{"formula": "MgTeO3", "sg": "P6_322, no. 182", "xc": "r2SCAN+rVV10", "bulk elastic modulus [GPa]": 39}
{"formula": "Ac3SiS2", "sg": "Pmma, no. 51", "xc": "r2SCAN meta-GGA", "bulk elastic modulus [GPa]": 64}
{"formula": "MgBe8C3N2", "sg": "P-3m1", "xc": "r2SCAN meta-GGA", "bulk elastic modulus [GPa]": 200}
{"formula": "BiIrMo3O12", "sg": "R-3", "xc": "r2SCAN meta-GGA", "bulk elastic modulus [GPa]": 22}
{"formula": "K2WMo2O10", "sg": "P2_12_12_1, no. 19", "xc": "r2SCAN+U+rVV10", "bulk elastic modulus [GPa]": 36}
{"formula": "Ba2SF2", "sg": "P-3m1, no. 164", "xc": "r2SCAN+rVV10", "bulk elastic modulus [GPa]": 54}
{"formula": "Ta8Mo4SbSe23", "sg": "Cm, no. 8", "xc": "r2SCAN+rVV10", "bulk elastic modulus [GPa]": 49}
{"formula": "cubic GeSe", "xc": "DFT (PBEsol)", "bulk elastic modulus [GPa]": 66, "measured": "GeSe (Pnma): bulk modulus = 37.9 GPa"}
{"formula": "zinc-blende MgTe", "xc": "r2SCAN+rVV10", "bulk elastic modulus [GPa]": 39}
{"formula": "Sn(OH)F", "sg": "P2_12_12_1, no. 19", "xc": "r2SCAN+rVV10", "bulk elastic modulus [GPa]": 15}
{"formula": "Bi12TaO20", "sg": "I23, no. 197", "xc": "r2SCAN+rVV10", "bulk elastic modulus [GPa]": 60}
{"formula": "LiAg3PbTiO6", "sg": "C2", "xc": "r2SCAN meta-GGA", "bulk elastic modulus [GPa]": 96}
{"formula": "Ta4VO5(AsO4)5", "sg": "P4/n, no. 85", "xc": "r2SCAN+D4", "bulk elastic modulus [GPa]": 77}
{"formula": "Ac2B15", "sg": "R-3m, no. 166", "xc": "r2SCAN meta-GGA", "bulk elastic modulus [GPa]": 168}
{"formula": "NaLiO", "sg": "P4/nmm", "xc": "r2SCAN meta-GGA", "bulk elastic modulus [GPa]": 65}
{"formula": "Ni16CoSi7O32", "sg": "P1, no. 1", "xc": "r2SCAN+U", "bulk elastic modulus [GPa]": 161}
{"formula": "InSe2", "sg": "C2/m, no. 12", "xc": "r2SCAN+rVV10", "bulk elastic modulus [GPa]": 34}
{"formula": "Sr3B8O13F4", "sg": "Cm, no. 8", "xc": "r2SCAN meta-GGA", "bulk elastic modulus [GPa]": 115}
{"formula": "NbNi2Si2", "sg": "I4/mmm, no. 139", "xc": "r2SCAN meta-GGA", "bulk elastic modulus [GPa]": 208}
{"formula": "LiMg3AlTeSe4", "sg": "R-3m, no. 166", "xc": "r2SCAN+rVV10", "bulk elastic modulus [GPa]": 43}
{"formula": "HgMnTe3O12", "sg": "P2/c, no. 13", "xc": "r2SCAN+U", "bulk elastic modulus [GPa]": 63}
{"formula": "Cs2Ga2Te5", "sg": "C2/c", "xc": "r2SCAN+rVV10", "bulk elastic modulus [GPa]": 14}
{"formula": "Pb3Ir3O11", "sg": "Pn-3, no. 201", "xc": "r2SCAN meta-GGA", "bulk elastic modulus [GPa]": 128}
{"formula": "BeAu2O4", "sg": "P4/nmm", "xc": "r2SCAN+rVV10", "bulk elastic modulus [GPa]": 143}
{"formula": "Cu2Ti5O11", "sg": "P-1, no. 2", "xc": "r2SCAN+U", "bulk elastic modulus [GPa]": 96}
{"formula": "CsGaSe2", "sg": "C2/c, no. 15", "xc": "r2SCAN meta-GGA", "bulk elastic modulus [GPa]": 14}
{"formula": "Mg5Zn2NiO8", "sg": "P4/mmm, no. 123", "xc": "r2SCAN+U", "bulk elastic modulus [GPa]": 178}
{"formula": "MnCoP", "sg": "Pnma, no. 62", "xc": "r2SCAN meta-GGA", "bulk elastic modulus [GPa]": 172}
{"formula": "Sc3Ti2Ge3", "sg": "Cmcm, no. 63", "xc": "r2SCAN meta-GGA", "bulk elastic modulus [GPa]": 97}
{"formula": "Ir6Pd2B8Br3", "sg": "P-1, no. 2", "xc": "r2SCAN meta-GGA", "bulk elastic modulus [GPa]": 41}
{"formula": "Nb6O", "sg": "Fddd", "xc": "DFT (PBEsol)", "bulk elastic modulus [GPa]": 204}
{"formula": "AgNpO4", "sg": "Cmmm, no. 65", "xc": "r2SCAN meta-GGA", "bulk elastic modulus [GPa]": 76}